[DFT-PBEsol] trigonal ScGa4AlSb6 (P3m1) (remark: doubtful: the cell is unstable against strain in DFT): stiffness matrix element C11 = 81.47 GPa, stiffness matrix element C12 = 35.93 GPa, stiffness matrix element C13 = 28.99 GPa, stiffness matrix element C33 = 100.6 GPa, stiffness matrix element C44 = -17.58 GPa
[DFT-r2SCAN] orthorhombic SiC (Imm2), external pressure of 5 GPa: lattice parameter a = 3.067 Å, b-axis lattice constant = 9.321 Å, length of lattice vector c = 4.464 Å, mass density = 3.130 g/cm3, nearest-neighbor distance averaged over all atoms = 1.753 Å, shortest C nearest-neighbour distance = 1.608 Å [measured: SiC (phase not stated) at ambient pressure: density = 3.21 g/cm³ (pore-free)]
[DFT-r2SCAN] rhombohedral ordered PtS1.75Te0.25 (R3m) (remark: without LO-TO splitting): ω_max(Γ) = 347 1/cm
[DFT-HSE06] Mg2La2Pd (I4/mmm), +3% biaxial strain in the (001) plane (remark: doubtful): electronic density of states near the Fermi level (within about 0.2 eV) = 0.625 states/eV per atom
[WC] rhombohedral Sc2InN (R-3m): heat of formation = -1.4 eV atom⁻¹
[GFN1-xTB (tight binding)] Zr3S2Se4 (R3) (remark: doubtful: it relaxed to a cell whose proportions differ from the given one's by over 8%; without LO-TO splitting): ω_max(Γ) = 259 1/cm
[CAM-B3LYP] tetragonal LiCa2NS (P4/mmm): calculated VBM–CBM gap = 5.0 eV
[DFT-r2SCAN] trigonal WRe3S6Te2 (P3m1): electronic density of states near the Fermi level (within about 0.4 eV) = 0.495 states/eV per atom, DOS spin polarization near E_F = 19.03 %, largest single-site spin moment (m_max) = 0.568 μB
[DFT (LDA)] Nb4C3N (Cmmm): electronic density of states near the Fermi level (within about 0.2 eV) = 0.308 states/eV per atom
[DFT-PBEsol] tetragonal SrAg2PbS4 (I-42m), uniaxial [100] strain of -1.5%: average volume per atom = 23 Å^3/atom
[DFT-r2SCAN] monoclinic SrNb2O6 (C2/m): average volume per atom = 15 Å^3/atom [measured: SrNb2O6 (P21/c): volume = 13.18 Å³/atom (diffraction)]
[DFT (LDA)] trigonal ordered In0.25Al0.75N (P3m1): average volume per atom = 11 Å^3/atom